revPBE+D3(BJ) run on MgCdO2 (space group P4/mmm) finished: V/N = 11.8 Å³/atom
rVV10 run on khatyrkite (Al2Cu) finished: D(E) averaged from about 0.4 eV below to about 0.4 eV above EF = 0.343 states/eV per atom
DFT-PBE run on ScAlO3 perovskite (space group Pnma) finished: unit-cell edge length a = 5.264 Å, length of lattice vector b = 7.299 Å, lattice parameter c = 4.974 Å [lab value: a = 5.232, b = 7.205, c = 4.937 Å (283 K, diffraction, on the paper's own axes)]
PBE0@PBE run on PbSnO2 (space group P4/nmm), free-standing 2D crystal, 2 layers finished: calculated energy gap = 2.49 eV